Simulation summary

orthorhombic Mo₂Co₃Al [Cmmm], external pressure of 2 GPa by vdW-DF2 → density of states within about 0.2 eV of the Fermi level 0.882 states/eV per atom
tetragonal In₅AgCu [I4mm] by HSE06 → theoretical band gap 0.00 eV
orthorhombic TaMnNi₅Rh [Pmmm], -0.8% strain applied along the [010] axis by PET-OMat-S (machine-learned potential) → energy relative to the unstrained cell 0.637 meV/atom, uniaxial stress, positive in tension -2.126 GPa
orthorhombic CrFCl₂ [Immm], +2% biaxial strain parallel to (001), zero out-of-plane strain by HSE06 → hole mass (harmonic mean over directions) 1.912 m_e, largest spin moment on one atom 2.938 μB
HgIn2PbI3Cl [P1], Cm order with 42% unlike pairs by WC → theoretical band gap 0.97 eV
cubic V₁₂W₂SiGe [Fm3̄] by PET-OMat-S (machine-learned potential) → formation energy -0.18 eV per atom
blue gold (AuIn₂), [001]–[110] shear strain: +1.8% by r2SCAN → energy relative to the unstrained cell 0.136 meV/atom, shear stress 0.256 GPa
ErAl2 [Fd-3m] by PBEsol → density 6.212 g/cm³, mean distance to the nearest neighbour 2.913 Å, lattice constant a 7.792 Å, mean distance from the Er site to its 16 nearest neighbours 3.266 Å; vs expt.: density = 6.203 g/cm³ (X-ray density), a = 7.791 Å (single crystal, X-ray powder diffraction)